DFT results

LaTaO4 (I-4m2), (100) surface, 8.0 Å film
functional: PBE
calculated smallest direct gap: 3.982 eV

WSSe (R3m), sheet, 3 layers
functional: LDA
calculated smallest direct gap: 0.750 eV
observed: WSSe (alloy, P63/mmc): optical gap 1.77 eV (1 layer, micro-photoluminescence peak)

Cd2Sn3O8 (C2/m), (110) surface, 10.9 Å film
functional: PBEsol
calculated smallest direct gap: 1.074 eV

InGa₂As₃(010) surface (Cmc2₁, No. 36), 3.5 Å film
functional: HSE06@PBE
calculated smallest direct gap: 2.420 eV

ilmenite-type CdSnO₃
functional: PBEsol
calculated smallest direct gap: 1.222 eV
observed: band gap 3.07 eV (ilmenite)

α-SnSe
functional: HSE06@PBE
calculated smallest direct gap: 1.284 eV
observed: smallest direct gap 1.2 eV (orthorhombic, 300 K)

Mg₃Zn₂O₅ (C2/m, No. 12)
functional: PBE
calculated smallest direct gap: 2.829 eV

fluorite CdF2 (Fm-3m)
functional: HSE06@PBE
calculated smallest direct gap: 5.501 eV
observed: smallest direct gap 8.7 eV

3R-MoS₂, free-standing 2D crystal, 4 layers
functional: HSE06@PBE
calculated smallest direct gap: 2.154 eV

Sn₂ZnO₃ (P2₁/m, No. 11)
functional: PBE+D3
calculated smallest direct gap: 1.014 eV

TiCoBi (F-43m), (110) surface, 6.3 Å film
functional: LDA
remark: doubtful: the gap is so narrow that the bands may be crossed or inverted
calculated smallest direct gap: 0.022 eV

SnGe₂Te₃ (Cm, No. 8)
functional: HSE06@PBE
calculated smallest direct gap: 0.472 eV

Na₃PN₂O₆(010) surface (Imm2, No. 44), 10.5 Å film
functional: HSE06@PBE
calculated smallest direct gap: 4.217 eV

wurtzite CdTe (P63mc), (10-10) surface, 4.0 Å film
functional: HSE06
calculated smallest direct gap: 2.484 eV
observed: CdTe (P63mc): band gap 1.47 eV (film, UV-Vis absorption)

CdCl₂ (R-3m, No. 166), free-standing 2D crystal, 4 layers
functional: r²SCAN+D3(BJ)
calculated smallest direct gap: 4.323 eV
observed: bulk CdCl2 (R-3m): band gap 6.4 eV (single crystal, near-normal-incidence reflectance)

AlCu₂InO₄(11-20) surface (P-3m1, No. 164), 6.2 Å film
functional: r2SCAN
calculated smallest direct gap: 0.722 eV

SnSiO4 (Pmn21), (100) surface, 4.4 Å film
functional: TPSS
remark: doubtful: the gap is so narrow that the bands may be crossed or inverted
calculated smallest direct gap: 0.110 eV

In₂AlPSb₂(11-20) surface (P3m1, No. 156), 8.7 Å film
functional: PBE
calculated smallest direct gap: 1.157 eV

InGaSSe (Cm, No. 8), free-standing 2D crystal, 1 layer
functional: PBE0@PBE
calculated smallest direct gap: 3.394 eV

ZrSiC₂ (P6₃mc, No. 186)
functional: PBE0@PBE
calculated smallest direct gap: 2.282 eV

BaSeS(010) surface (Cc, No. 9), 4.9 Å film
functional: HSE06@PBE
calculated smallest direct gap: 2.764 eV

ZrGeO₄(010) surface (Cmmm, No. 65), 6.8 Å film
functional: PBE
calculated smallest direct gap: 1.844 eV

Bi2Sb2Se3STe2 (Pm), sheet, 2 layers
functional: PBE+D3(BJ)
calculated smallest direct gap: 0.633 eV

orthorhombic MgSiN2 (Pna21), (100) surface, 8.0 Å film
functional: PBE0@PBE
calculated smallest direct gap: 4.195 eV
observed: MgSiN2 (Pna21): smallest direct gap 6.35 eV (film, optical transmittance)